hexagonal Y2Co6Al3B (space group P-6m2), -3% uniaxial strain parallel to [0001] by DFT-HSE06 (remark: doubtful) => mean atomic volume 14.6 Å^3/atom
triclinic C22H12S4 (space group P-1) by r2SCAN+rVV10 (remark: doubtful: the cell isn't fully relaxed) => mean atomic volume 10.7 Å^3/atom; vs measured: volume = 10.92 Å³/atom (93 K, diffraction)
rhombohedral InGa2BSb4 (space group R3m), under 1 GPa by PET-OMAD-S (machine-learned potential) => mean atomic volume 26.5 Å^3/atom
Ca3AsBrCl2 (space group P4/mmm) by revTPSS => mean atomic volume 28.2 Å^3/atom
WC (space group F-43m) by MACE-MPA-0 (machine-learned potential) => mean atomic volume 12.5 Å^3/atom; vs measured: WC (P-6m2): volume = 10.32 Å³/atom (diffraction)
monoclinic Y2CoIr2Au (space group C2/m) by DFT-r2SCAN => mean atomic volume 18.0 Å^3/atom
orthorhombic BaNb2O6 (barium metaniobate) (space group Pmma), under biaxial strain of -1.6% in the (010) plane by DFT-r2SCAN => mean atomic volume 13.7 Å^3/atom; vs measured: unstrained BaNb2O6 (P21/c): volume = 13.86 Å³/atom (diffraction)
cubic TaInF3 (space group Pm-3m) by DFT-PBEsol (remark: doubtful: a missing or small moment may come from starting with too little spin, or none) => mean atomic volume 15.3 Å^3/atom
tetragonal Ta4CrW3N4 (space group I4mm), under biaxial strain of +1.5% in the (001) plane by DFT-HSE06 => mean atomic volume 12.2 Å^3/atom
orthorhombic HfIrNi (space group Cmcm) by DFT-PBEsol => mean atomic volume 15.4 Å^3/atom
tetragonal In3BiTe2 (space group I4/mmm) by optB88-vdW => mean atomic volume 31.8 Å^3/atom
monoclinic SrCd2Cl6 (space group C2/m) by DFT (LDA) => mean atomic volume 26.3 Å^3/atom
C34H42N6NiS4 (space group P-1) by PET-OMAD-S+D3(BJ) (machine-learned potential) => mean atomic volume 9.6 Å^3/atom; vs measured: volume = 10.96 Å³/atom (296 K, diffraction)
SrCaSb (space group I4/mmm) by PET-MAD-S 1.6 (machine-learned potential) => mean atomic volume 34.1 Å^3/atom
rhombohedral La2NiHgO6 (space group R-3) by DFT-r2SCAN => mean atomic volume 13.1 Å^3/atom
rhombohedral Sc3Hf2N4 (space group R-3m) by DFT-HSE06 => mean atomic volume 12.9 Å^3/atom